Calculated properties

| Formula | Symmetry | System | experimental value | Theory | Remark | Result |
|---|---|---|---|---|---|---|
| trigonal SrAl$_2$C$_2$ | No. 164 | - | - | r2SCAN | - | second-order elastic constant C$_{13}$ 47.20 GPa; second-order elastic constant C$_{33}$ 269.8 GPa; second-order elastic constant C$_{44}$ 101.0 GPa; polycrystalline Poisson's ratio ν (Hill average) 0.158; longitudinal wave velocity of the polycrystalline aggregate 8.279 km s⁻¹; speed of sound (shear waves, polycrystal) 5.277 km s⁻¹ |
| monoclinic BaPd$_2$Sn$_2$ | No. 12 | uniaxial [100] strain of +1.6% | - | PBEsol | - | computed energy gap 0.0 eV |
| trigonal PdCuSb$_2$ | No. 164 | - | - | SevenNet-l3i5 (machine-learned potential) | - | frequency of the lowest Γ-point optical mode (negative values denote imaginary frequencies) 79.88 cm-1 |
| Cs3LiBr4 | Pm-3m | - | - | r2SCAN | doubtful: it includes the strain energy of another functional's geometry | alloy formation enthalpy from the Fm$\bar{3}$m parent compounds LiBr and CsBr 160.5 meV/atom |
| orthorhombic SbF$_3$ | No. 40 | under an applied pressure of 0.5 GPa | - | GW (G0W0@PBEsol) | - | computed lowest direct bandgap 7.295 eV |
| LaSeF | P63mc | - | - | SCAN | - | electron effective mass 1.46 m_e |
| monoclinic Cd$_3$PCl$_3$ | No. 6 | - | - | HSE06 | - | frequency of the lowest Γ-point optical mode (negative values denote imaginary frequencies) 33.07 cm-1 |
| orthorhombic Au$_3$Cu$_5$ | No. 65 | - | - | r2SCAN | - | lattice parameter along the a axis 7.475 Å; unit-cell parameter b 7.721 Å; c lattice constant 3.833 Å; D$_{calc}$ 13.64 g cm⁻³; mean nearest-neighbour (NN) spacing 2.638 Å; distance from gold to the closest atom in its first coordination shell 2.609 Å |
| orthorhombic MnWB$_4$ | No. 71 | - | - | PBEsol+DMFT | - | largest screened d-shell local moment in the paramagnetic phase 2.714 μB; highest instantaneous on-site magnetic moment of the d electrons 3.098 μB |
| orthorhombic V$_2$Cu | No. 69 | fixed V$_2$Pd cell | - | HSE06 | without LO-TO splitting | highest optical phonon frequency at Γ 298 cm-1 |
| tetragonal Y$_3$Hg$_2$In | No. 123 | - | - | LDA (VWN) | - | DOS near E$_F$ (about ±0.4 eV) 0.851 states/eV per atom |
| Na2CdSTe | Cm | - | - | PBEsol | - | V/N 26 Å³/atom |
| tetragonal Pd$_7$Pb | No. 139 | - | - | r²SCAN+SOC | - | ΔE$_f$ -0.1 eV per atom |
| orthorhombic K$_2$Au$_2$Se$_3$S | No. 38 | - | - | PET-OMat-S (machine-learned potential) | - | V/N 28 Å³/atom |
| trigonal TlCdRhCl$_6$ | No. 149 | under biaxial strain of -0.5% in the (10$\bar{1}$0) plane | - | SCAN+rVV10 | - | V/N 27 Å³/atom |
| H3OBr | R3m | - | - | r²SCAN+D3(BJ) | - | frequency of the lowest Γ-point optical mode (negative values denote imaginary frequencies) 157.6 cm-1 |
| trigonal W$_3$MoS$_3$Se$_5$ | No. 156 | under biaxial strain of +1% in the (0001) plane | - | r²SCAN+D3(BJ) | - | lattice parameter along the a axis 3.279 Å; c lattice constant 25.54 Å; D$_{calc}$ 7.948 g cm⁻³; mean nearest-neighbour (NN) spacing 2.474 Å; distance from selenium to the closest atom in its first coordination shell 2.520 Å; longest Se bond length in the first coordination shell 2.532 Å |
| ordered Al0.25In0.25Ga0.5As0.75Sb0.25 | Amm2 | +1.5% biaxial strain in the (001) plane | - | PBEsol | - | V/N 26 Å³/atom |
| rhombohedral CdHgO$_2$ | No. 166 | - | CdHgO2 (C2/m): volume 15.04 Å³/atom (diffraction) | r2SCAN | - | V/N 17 Å³/atom |
| monoclinic GeSn$_2$Se$_6$ | No. 12 | - | - | HSE06 | doubtful | harmonic mean of the directional hole effective masses 0.402 m_e |
| rhombohedral NaTaN$_2$ | No. 166 | - | - | PBEsol | - | compression modulus 143 GPa |
| monoclinic CdZnHg$_2$SeTe$_3$ | No. 8 | - | - | r2SCAN | - | electron effective mass 0.03 m_e |
| monoclinic Mg$_2$Si$_2$PSbAs$_2$ | No. 5 | under biaxial strain of +3% in the (001) plane | - | r2SCAN | doubtful | static ε$_r$ 12 |
| orthorhombic K$_3$F$_2$Br | No. 71 | - | - | r²SCAN+rVV10 | - | computed lowest direct bandgap 5.285 eV |
| hexagonal WRu$_5$ | No. 189 | - | - | HSE06 | - | V/N 14 Å³/atom |
| tetragonal rutile SnO$_2$ | - | under biaxial strain of +0.75% in the (100) plane | unstrained SnO2 (P42/mnm): volume 11.91 Å³/atom (diffraction) | PBEsol+D3(BJ)-ATM+SOC | - | V/N 12 Å³/atom |
| Mo6RhNi | Pm-3 | - | - | rev-vdW-DF2 | - | V/N 15 Å³/atom |
| rhombohedral Ti$_2$V$_3$Fe | No. 166 | - | - | r2SCAN | - | DOS near E$_F$ (about ±0.4 eV) 1.009 states/eV per atom |
| triclinic MgHgSn$_2$As$_3$P | No. 1 | - | - | HSE06 | - | computed lowest direct bandgap 0.627 eV |
| NaRhF6 | R-3 | - | - | PBEsol | - | compression modulus 6 GPa |
| HgIn4Sb4S | R3m | +1% uniaxial strain along [1-100] | - | PBEsol | - | V/N 33 Å³/atom |
| wurtzite GaP | P63mc | - | GaP (F-43m): volume 20.24 Å³/atom (diffraction) | r2SCAN | - | V/N 20 Å³/atom |